Computed values

We ran DFT (r2SCAN) on Zr3Ti3Ge2Sb (P-62m) and found that its volume is 19.0 Å3/atom.
We ran MACE-MPA-0 (machine-learned potential) on rhombohedral LaInO3 (lanthanum indium oxide) (R-3c, rhombohedral) and found that its volume is 14.4 Å3/atom. Measurements on LaInO3 (Pnma) find a volume of 13.97 Å³/atom (295 K, diffraction).
When LaYS2 (P4/mmm) is calculated with DFT (r2SCAN), the volume is 23.4 Å3/atom.
We ran DFT (LDA) on tetragonal Ag2 Cu1 Ta1 Te4 (P-42m, tetragonal) (under an applied pressure of 1.5 GPa) and found that its volume is 26.4 Å3/atom.